Calculated properties

[MACE-MPA-0 (machine-learned potential)] S (sulphur) (Pm3̄m): V/N = 17.3 Å^3/atom [experiment: S (Fddd): volume 25.76 Å³/atom (298 K, diffraction)]
[rev-vdW-DF2] In₂GaSeS₃ (P3m1): DOS within ~0.4 eV of E_F = 0.380 states/eV per atom
[PET-OMat-S (machine-learned potential)] HfMoS₃Te (P3m1), neutral S monovacancy (site 3 of 3), supercell size: 24 atoms, reference: pure elements (remark: doubtful: it includes the strain energy of another functional's geometry): E_form = 3.20 eV
[PBEsol] InGaPAs (P3m1), (11-20) surface, 6.2 Å film: ionization potential (IP) = 5.42 eV
[MEAM (force field)] FeCo₂ (P3̄m1), (0001) surface plane, 6.1 Å thin film: surface energy γ = 1.96 J m-2
[LDA] HfMoCN (P3m1), (112̄0) surface plane, 4.4 Å thin film: vacuum work function = 4.10 eV
[PBEsol] Hf2SnS6, neutral S vacancy (next to 1 Hf and 2 Sn) in a sheet, 27-atom cell (remark: doubtful): ionization potential (IP) = 5.90 eV
[PBEsol] AgCuAl (Imm2), (100) surface plane, 4.5 Å thin film (remark: doubtful): DOS within ~0.2 eV of E_F = 0.378 states/eV per atom
[PET-OMat-S (machine-learned potential)] Hf₃WAl₂C₂ (P3m1), P-for-C substitution (next to 3 Hf and 3 W), 1/8 substitution: substitution energy = 0.83 eV
[revPBE] bcc elemental iron (Im3̄m), (111) surface plane, 8.1 Å thin film: total magnetic moment per atom = 2.37 μ_B/atom
[PBE] Cu₃Si (tricopper silicide) (I4/mmm), (100) surface plane, 5.4 Å thin film: DOS within ~0.2 eV of E_F = 0.403 states/eV per atom
[rigid-ion Morse (force field)] SiO₂ (silicon dioxide) (P1): V/N = 17.9 Å^3/atom [experiment: volume 14.74 Å³/atom (diffraction)]
[PBE] ordered Hf₀.₇₅Ti₀.₂₅C (R3̄m), (112̄0) surface plane, 6.4 Å thin film: DOS within ~0.2 eV of E_F = 0.227 states/eV per atom
[PBE] Ta3Al5 (P4/mmm), Ge substituting for Al (next to 6 Al and 6 Ta), 1 in 20: lattice parameter a = 3.976 angstrom, unit-cell edge length c = 8.313 angstrom, average distance from the dopant site to its 12 nearest neighbors = 2.864 angstrom, change in average atomic volume = -0.015 %
[PET-OMat-S (machine-learned potential)] SrCdAlSi₂ (P3m1): compression modulus = 46 GPa
[PBE+D3(BJ)] ordered W₀.₅Mo₀.₅S₁.₅Te₀.₅ (P3m1), neutral Te-on-Mo antisite defect (next to 3 S and 3 Te), 36-atom supercell: mean outward displacement of first-shell atoms from the defect site = 0.226 angstrom, largest host-atom relaxation distance = 0.348 angstrom
[LDA] Ga₃PAs₂ (Imm2), S-for-P substitution, 1/5 substitution (remark: doubtful): substitution energy = 0.28 eV
[r2SCAN] TiS₂ (titanium(IV) sulfide) (P3̄m1): DOS within ~0.2 eV of E_F = 0.100 states/eV per atom
[PBEsol] galena (lead sulphide) (Fm3̄m): V/N = 25.7 Å^3/atom [experiment: volume 25.86 Å³/atom (120 K, diffraction)]
[PBE] ordered Cd₀.₇₅Zn₀.₂₅Se₀.₅Te₀.₅ (P3m1), Cu-for-Zn substitution, 1/4 substitution (remark: doubtful): net spin magnetisation per cell = 0.479 Bohr magnetons, largest single-site spin moment (m_max) = 0.130 Bohr magnetons
[LDA] 2H-SnS2 (P-3m1), sheet, 2 layers (remark: doubtful: differences from other cells or methods may come from unequal k-meshes, smearings or other settings): conduction-band effective mass = 0.37 mₑ
[PBEsol] LaSbTe (P4/nmm) (remark: doubtful): DOS within ~0.2 eV of E_F = 0.230 states/eV per atom
[PBE] NiSi (Pmmn), (001) surface, 4.7 Å film: DOS within ~0.2 eV of E_F = 0.361 states/eV per atom
[PBE+D3(BJ)] TaWSe₄ (C2/m), free-standing 2D crystal, 2 layers thick: energy of cleavage = 0.62 J m-2
[SevenNet-l3i5 (machine-learned potential)] ordered FeTe₀.₅S₁.₅ (Pm): V/N = 15.5 Å^3/atom
[HSE06@PBE] SiC₃ (R3m), (112̄0) surface plane, 5.6 Å thin film: calculated VBM–CBM gap = 1.20 eV
[PBE] Ni6GeSi (P4/mmm), neutral Ge vacancy, 32-atom cell: mean outward displacement of first-shell atoms from the defect site = -0.017 angstrom, largest host-atom relaxation distance = 0.058 angstrom
[HSE06] TaN, (10-10) film, about 8 Å thick, with Hf for the outermost Ta: calculated VBM–CBM gap = 0.00 eV
[r2SCAN] PdNiGe₂ (Pmn2₁), (100) surface plane, 5.3 Å thin film: ⟨d_NN⟩ = 2.358 angstrom, slab thickness d between the centres of the outermost atoms = 3.535 angstrom, min. internuclear distance = 2.302 angstrom
[r2SCAN] alpha-gallium orthophosphate (P3₁21) (remark: doubtful): orientationally averaged effective hole mass (harmonic average) = 8.048 mₑ
[PBEsol] ordered ZrSi₀.₅Ge₀.₅ (Pmn2₁): lowest zone-center optical phonon frequency (negative if imaginary) = 124.5 cm^-1
[TPSS] r-BN (R3m), sheet, 2 layers: conduction-band effective mass = 0.50 mₑ